Simulation summary

With SevenNet-l3i5 (machine-learned potential), we obtain for BaPtCd3 [I4mm] a K0 of 44 GPa. With PET-MAD-S 1.6 (machine-learned potential), we obtain for BaAl2C2 [P-3m1] a formation energy per atom of -0.14 eV per atom. With PBEsol, we obtain for CdN6 [C2, #5] a static dielectric constant κ of 8.0. Calculations on silicon ditelluride [Ibam, #72] with r²SCAN+D4 yield a formation energy per atom of -0.05 eV per atom. Calculations on L12 Ir3Ta (at 4 GPa) with PET-MAD-S 1.6 (machine-learned potential) yield a mean atomic volume of 14.7 A^3/atom. Measurements on Ir3Ta (Pm-3m) at ambient pressure find a volume of 14.67 Å³/atom (diffraction). With LDA, we obtain for BiO2 [C2/c] (+3% uniaxial strain along [001]) a mean atomic volume of 14.1 A^3/atom. In the lab, unstrained BiO2 (C2/c) shows a volume of 13.98 Å³/atom (diffraction). Calculations on BeK2Rb2AsP [R3m, #160] (-2% uniaxial strain along [11-20]) with r2SCAN (remark: without LO-TO splitting) yield a highest Γ-point phonon frequency of 838 cm-1. With SevenNet-l3i5 (machine-learned potential), we obtain for Tl2CaBr4 [C2/m, #12] a K0 of 14 GPa.